{"formula": "rhombohedral F3P", "sg": "R3m", "xc": "HSE06+D3", "volume [Å³ per atom]": 26.5}
{"formula": "β-GeS2", "sg": "P2_1/c", "xc": "r2SCAN+rVV10", "volume [Å³ per atom]": 25.8, "measured": "volume = 25.78 Å³/atom (diffraction)"}
{"formula": "orthorhombic lithium palladium chromium oxide LiPdCrO4", "sg": "Imma", "xc": "r2SCAN+U", "volume [Å³ per atom]": 11.3}
{"formula": "HgZrHSCl", "sg": "P3m1", "xc": "r2SCAN+rVV10", "volume [Å³ per atom]": 19.9}